How well do first-principles methods describe CsSbSe2 (P21/c)?

Volume
- calculated, r2SCAN+D3: 35.48 Å³/atom
- calculated, HSE: 37.55 Å³/atom
- calculated, HSE06+D3: 33.41 Å³/atom
- calculated, SCAN: 36.47 Å³/atom
- calculated, BLYP: 44.31 Å³/atom
- calculated, vdW-DF2: 40.53 Å³/atom
- calculated, r²SCAN: 36.89 Å³/atom
- calculated, PBE0: 37.51 Å³/atom
- calculated, DFT-LDA: 32.68 Å³/atom
- calculated, GGA-PBE: 38.24 Å³/atom
- calculated, GGA-PBEsol: 34.64 Å³/atom
- calculated, rev-vdW-DF2: 35.4 Å³/atom
- calculated, revPBE+D3: 35.17 Å³/atom
- calculated, vdW-DF-cx: 34.56 Å³/atom
- experiment: 35.65 Å³/atom (diffraction)

Density
- calculated, r²SCAN: 4.64 g/cm³
- calculated, r2SCAN+rVV10: 4.87 g/cm³
- experiment: 4.92 g/cm³ (direct density measurement)